DFT results

Li2CS3 (space group P6_3/mcm) by GGA-PBE (remark: without LO-TO splitting) -> top optical phonon 856 cm⁻¹
Mg3ZnSe4 (space group P4/mmm) by optB88-vdW -> elastic Debye temperature 363.6 K
GeSiO4 (space group P2_1/c), +2% axial strain along [001] at fixed cross-section by HSE06@PBE -> calculated smallest direct gap 4.300 eV
rock salt SrO, uniaxially strained by -2% along [001] by HSE06@PBE -> calculated smallest direct gap 5.041 eV [measured: unstrained SrO (NaCl type, Fm-3m): smallest direct gap 5.79 eV (single crystal, 2 K, direct gap at X point)]
CuO (space group Fm-3m) by SevenNet-l3i5 (machine-learned potential) -> shear modulus (Hill average) 36.07 GPa, Young's modulus (Hill average) 101.1 GPa, elastic constant C11 190.9 GPa, elastic constant C12 162.4 GPa, elastic constant C44 65.88 GPa, Poisson's ratio (Hill average) 0.402 [measured: CuO (C2/c): shear modulus 47 GPa (polycrystal, measured elastic data extrapolated to full density), Young's modulus 125 GPa (polycrystal, measured elastic data extrapolated to full density), Poisson's ratio 0.31 (polycrystal, measured elastic data extrapolated to full density)]
GeS (space group Ibam) by optB88-vdW (remark: doubtful: it includes the strain energy of another functional's geometry) -> energy relative to the rocksalt structure 68.59 meV/atom
Sr2IrO4 (space group I4/mmm) by GGA-PBEsol -> density of states within about 0.2 eV of the Fermi level 0.524 states/eV per atom
SrCo2P2O8 (space group P-1) by r²SCAN -> largest spin moment on one atom 2.680 μB
spinel MgV2O4 (space group Fd-3m) by GGA-PBEsol (remark: not the ground state) -> calculated band gap 0.00 eV
ScInO3 (space group R32), R32-type order, 12% pairs of dissimilar atoms by GGA-PBEsol -> calculated band gap 2.79 eV
In2GaAlSe6 (space group P-6m2) by MACE-MPA-0 (machine-learned potential) -> shear modulus (Hill average) 13.57 GPa, Young's modulus (Hill average) 37.75 GPa, elastic constant C11 77.79 GPa, elastic constant C12 68.38 GPa, elastic constant C13 32.47 GPa, elastic constant C33 97.79 GPa
TaAs (space group I4_1md), +1% equibiaxial strain in (001), other strain components zero by GGA-PBE (remark: without LO-TO splitting) -> top optical phonon 245 cm⁻¹ [measured: unstrained TaAs (non-centrosymmetric body-centred tetragonal, I41md): highest zone-centre phonon 260.9 cm⁻¹ (single crystal, 300 K, polarized Raman scattering)]
InS (space group Fm-3m) by PBE+D3 -> volume 22.3 Å³ per atom [measured: InS (Pnnm): volume 23.29 Å³/atom (diffraction)]
Pb2HfNbO6 (space group P4/mmm), +0.75% equibiaxial strain in (001) by optB88-vdW -> calculated band gap 0.00 eV
GeSi3O8 (space group C2/m), +1% equibiaxial strain in (010) by GGA-PBE -> volume 8.6 Å³ per atom
Ta2O5 (space group Cmmm) by LDA -> calculated smallest direct gap 2.747 eV [measured: Ta2O5 (Amm2): band gap 4.0 eV (powder, diffuse reflectance)]
TiSn3S4Se4 (space group C2/m), uniaxially strained by +2.4% along [001] by r²SCAN -> energy relative to the unstrained cell 3.236 meV/atom, uniaxial stress, positive in tension 1.778 GPa
LaAu3SiAl (space group P2/m) by GGA-PBE -> mean distance from the Si site to its 8 nearest neighbours 2.737 Å
Ga5ScN6 (space group P3m1) by GGA-PBE -> mean electron mass 0.19 electron masses
Ni6GaBi (space group Pmm2), +4.5% biaxial strain in the (010) plane, other dimensions held by PET-OMat-S (machine-learned potential) -> energy relative to the unstrained cell 47.13 meV/atom, mean in-plane stress, positive in tension 11.82 GPa
Fe2Co3Cu3 (space group P4mm), +1.2% biaxial strain in the (001) plane by LDA -> density of states within about 0.2 eV of the Fermi level 0.825 states/eV per atom, spin polarisation near the Fermi level -56.10 %, largest spin moment on one atom 2.735 μB
GaAlN2 (space group P4/mmm), uniaxially strained by -3% along [001] by PET-OMAD-S (machine-learned potential) -> volume 8.8 Å³ per atom
sphalerite ZnSe by GGA-PBE -> lattice constant a 5.737 Å, density 5.079 g/cm³, mean distance to the nearest neighbour 2.484 Å, shortest distance from Se to its first shell of neighbours 2.484 Å, longest distance from Se to its first shell of neighbours 2.484 Å [measured: a = 5.667 Å (cubic), density 5.27 g/cm³ (300 K)]
TiCo2PdSi8 (space group P4/mmm) by GGA-PBE -> density of states within about 0.4 eV of the Fermi level 0.327 states/eV per atom